InGaTeO6 (P-31c), at 300 K
functional: r2SCAN
phonon thermal conductivity: 14 W/m·K
isotopically pure lattice thermal conductivity: 14 W/m·K
lattice thermal conductivity including grain-boundary scattering (100 nm grains): 7.8 W/m·K
thermal diffusivity due to phonons: 5.3 mm²/s
isochoric heat capacity Cv: 2.64 MJ/(m³ K)
C_v-weighted anharmonic phonon linewidth as % of frequency: 1.1

GeO₂ (Pna2₁, No. 33), at T = 300 K
functional: r2SCAN
phonon thermal conductivity: 6.9 W/m·K
isotopically pure lattice thermal conductivity: 7.0 W/m·K
lattice thermal conductivity including grain-boundary scattering (100 nm grains): 4.9 W/m·K
thermal diffusivity due to phonons: 3.7 mm²/s
isochoric heat capacity Cv: 1.88 MJ/(m³ K)
C_v-weighted anharmonic phonon linewidth as % of frequency: 1.9
observed: GeO2 (P42/mnm): thermal conductivity 52.9 W/(m K) (film, 1100 nm, along c, 300 K, time-domain thermoreflectance)

ZnBeS₂ (R3m, No. 160), at T = 300 K
functional: r2SCAN
phonon thermal conductivity: 26 W/m·K
isotopically pure lattice thermal conductivity: 28 W/m·K
lattice thermal conductivity including grain-boundary scattering (100 nm grains): 12 W/m·K
thermal diffusivity due to phonons: 13 mm²/s
isochoric heat capacity Cv: 2.02 MJ/(m³ K)
C_v-weighted anharmonic phonon linewidth as % of frequency: 0.77

TbBi2O4I (P4/mmm), at 600 K
functional: r2SCAN
lattice thermal conductivity (κ_l) along [100]: 3.7 W/m·K
κ_ph ∥ b: 3.7 W/m·K
κ_L along c: 0.73 W/m·K

PbAlIO6 (P312), at 600 K
functional: r2SCAN
lattice thermal conductivity (κ_l) along [100]: 3.3 W/m·K
κ_ph ∥ b: 3.3 W/m·K
κ_L along c: 1.6 W/m·K

Na3GaS3 (P21/c), at 300 K
functional: r2SCAN
phonon thermal conductivity: 0.74 W/m·K
isotopically pure lattice thermal conductivity: 0.74 W/m·K
lattice thermal conductivity including grain-boundary scattering (100 nm grains): 0.69 W/m·K
thermal diffusivity due to phonons: 0.43 mm²/s
isochoric heat capacity Cv: 1.72 MJ/(m³ K)
C_v-weighted anharmonic phonon linewidth as % of frequency: 7.6

CuMg₂AlSe₄ (I4̄2m, No. 121), at T = 600 K
functional: r2SCAN
phonon thermal conductivity: 2.4 W/m·K
isotopically pure lattice thermal conductivity: 2.5 W/m·K
lattice thermal conductivity including grain-boundary scattering (100 nm grains): 1.6 W/m·K
thermal diffusivity due to phonons: 1.4 mm²/s
isochoric heat capacity Cv: 1.70 MJ/(m³ K)
C_v-weighted anharmonic phonon linewidth as % of frequency: 4.8

Sr3GaN3 (P63/m), at 600 K
functional: r2SCAN
phonon thermal conductivity: 2.6 W/m·K
isotopically pure lattice thermal conductivity: 2.6 W/m·K
lattice thermal conductivity including grain-boundary scattering (100 nm grains): 1.9 W/m·K
thermal diffusivity due to phonons: 1.3 mm²/s
isochoric heat capacity Cv: 2.07 MJ/(m³ K)
C_v-weighted anharmonic phonon linewidth as % of frequency: 5.1

CaO₂ (Immm, No. 71), at T = 300 K
functional: r2SCAN
phonon thermal conductivity: 12 W/m·K
isotopically pure lattice thermal conductivity: 12 W/m·K
lattice thermal conductivity including grain-boundary scattering (100 nm grains): 8.6 W/m·K
thermal diffusivity due to phonons: 4.5 mm²/s
isochoric heat capacity Cv: 2.63 MJ/(m³ K)
C_v-weighted anharmonic phonon linewidth as % of frequency: 2.4

Ta3Ge (I-4), at 600 K
functional: r2SCAN
remark: metallic, and in good metals electrons carry most of the heat; the lattice part leaves out scattering by electrons, so may be too high
lattice thermal conductivity (κ_l) along [100]: 2.3 W/m·K
κ_ph ∥ b: 2.3 W/m·K
κ_L along c: 3.8 W/m·K

Ba₂GaSbO₆ (Fm3̄m, No. 225), at T = 300 K
functional: r2SCAN
phonon thermal conductivity: 7.1 W/m·K
isotopically pure lattice thermal conductivity: 7.1 W/m·K
lattice thermal conductivity including grain-boundary scattering (100 nm grains): 5.0 W/m·K
thermal diffusivity due to phonons: 2.7 mm²/s
isochoric heat capacity Cv: 2.60 MJ/(m³ K)
C_v-weighted anharmonic phonon linewidth as % of frequency: 2.2

Zn4O3S (I-42m), at 300 K
functional: r2SCAN
phonon thermal conductivity: 23 W/m·K
isotopically pure lattice thermal conductivity: 24 W/m·K
lattice thermal conductivity including grain-boundary scattering (100 nm grains): 9.8 W/m·K
thermal diffusivity due to phonons: 8.9 mm²/s
isochoric heat capacity Cv: 2.58 MJ/(m³ K)
C_v-weighted anharmonic phonon linewidth as % of frequency: 1.3

Cu2(OH)3Cl (P21/m), at 300 K
functional: r²SCAN+rVV10
κ_ph ∥ b: 7.7 W/m·K

Sr2MnN3 (Cmce), at 600 K
functional: r2SCAN
phonon thermal conductivity: 2.0 W/m·K
isotopically pure lattice thermal conductivity: 2.0 W/m·K
lattice thermal conductivity including grain-boundary scattering (100 nm grains): 1.7 W/m·K
thermal diffusivity due to phonons: 0.80 mm²/s
isochoric heat capacity Cv: 2.50 MJ/(m³ K)
C_v-weighted anharmonic phonon linewidth as % of frequency: 5.0

TeO3 (C2/m), at 300 K
functional: r²SCAN+rVV10
phonon thermal conductivity: 38 W/m·K
isotopically pure lattice thermal conductivity: 40 W/m·K
lattice thermal conductivity including grain-boundary scattering (100 nm grains): 16 W/m·K
thermal diffusivity due to phonons: 18 mm²/s
isochoric heat capacity Cv: 2.14 MJ/(m³ K)
C_v-weighted anharmonic phonon linewidth as % of frequency: 0.64

BiSbTe (Pnma, No. 62), at T = 600 K
functional: r²SCAN+rVV10
phonon thermal conductivity: 0.58 W/m·K
isotopically pure lattice thermal conductivity: 0.59 W/m·K
lattice thermal conductivity including grain-boundary scattering (100 nm grains): 0.51 W/m·K
thermal diffusivity due to phonons: 0.47 mm²/s
isochoric heat capacity Cv: 1.25 MJ/(m³ K)
C_v-weighted anharmonic phonon linewidth as % of frequency: 6.0